Computed values

According to r²SCAN+rVV10, LiLu₂CuTe₄ (space group P3m1, #156) has a volume of 27.1 Å³/atom.
At the DFT-r2SCAN level, TiV₂Ni₄Pt₃ (space group Cm, #8) shows an energy of formation of -0.48 eV/atom.
According to r²SCAN+U, MnFeO₃(OH) (space group Pm, #6) has a density of 4.79 g/cm³ and an energy above competing phases of 39 meV/atom.
At the an optimally tuned hybrid (PBE-based) level, Cd₃ZnS₄ (space group P4̄3m, #215) shows a tuned share of exact exchange at short range of 29.8 % and a spread of the Wannier function that it's tuned on of 2.79 Å².
According to r²SCAN+U+rVV10, Na₂CrCl₄ (space group P2₁/c, #14) has a net moment of 0.00 μB/atom.
Experiment gives GaO(OH) (Pnma) a band gap of 5.27 eV (film). According to DFT-HSE06, β-gallium oxyhydroxide (space group Pmn2₁, #31) has a calculated band gap of 4.95 eV.
At the DFT-r2SCAN level, Mn₃B (space group R3̄m, #166) shows a calculated band gap of 0.00 eV.
Experiment gives AgAlS2 (P3m1) a volume of 18.14 Å³/atom (diffraction). At the DFT-PBE level, silver aluminum disulfide (AgAlS₂) (space group P3m1, #156) shows a volume of 18.7 Å³/atom.
At the DFT-r2SCAN level, NaLu₅C₂O₄ (space group Cmmm, #65) shows a density of 10.20 g/cm³, an energy above competing phases of 6 meV/atom, a cohesive energy of 6.49 eV/atom and a states at Fermi level of 0.03 per eV per atom.
According to DFT-r2SCAN, ScZrSi₂ (space group P2₁/m, #11) has a density of 4.48 g/cm³, an energy above competing phases of 6 meV/atom, a cohesive energy of 5.68 eV/atom and a states at Fermi level of 0.36 per eV per atom.
Measurements on MnMoO4 (C2/m) find a formation enthalpy of -284.8 kcal/mol (298 K, solution calorimetry). At the r²SCAN+U level, wolframite-type MnMoO4 (space group P2/c) shows an energy of formation of -2.07 eV/atom.
At the r²SCAN+D4 level, boron oxyfluoride (BOF) (space group P2₁, #4) shows a volume of 11.5 Å³/atom.